crystal  symmetry  case  functional  remark  calculated band gap [eV]  expt.
InGa4As4Sb  No. 160  -  r2SCAN+rVV10  -  0.00  -
CoSn  No. 194  -  GGA-PBEsol  -  0.00  CoSn (P6/mmm): band gap 0 eV (metallic, no gap)
chalcopyrite BeSiN2  I-42d  at 7.5 GPa  mBJ  -  5.14  -
TiS2 (titanium disulphide)  No. 136  at 6 GPa  optB86b-vdW  -  0.00  TiS2 (CdI2 type, P-3m1) at ambient pressure: band gap 0.3 eV (single crystal)
trigonal elemental selenium  -  -3% biaxial strain in the (0001) plane, other dimensions held  rev-vdW-DF2  doubtful: two programs disagree under rev-vdW-DF2  0.40  unstrained Se (P3121): band gap 1.8 eV (0 K)
Mg2Cd4S3Se3  No. 156  at 3 GPa  PBEsol+D3  -  1.36  -
CuNb2Sb3  P-4m2  +1.5% uniaxial strain along [001]  rev-vdW-DF2  -  0.00  -
CaCoOS  No. 36  -  HSE  -  3.24  -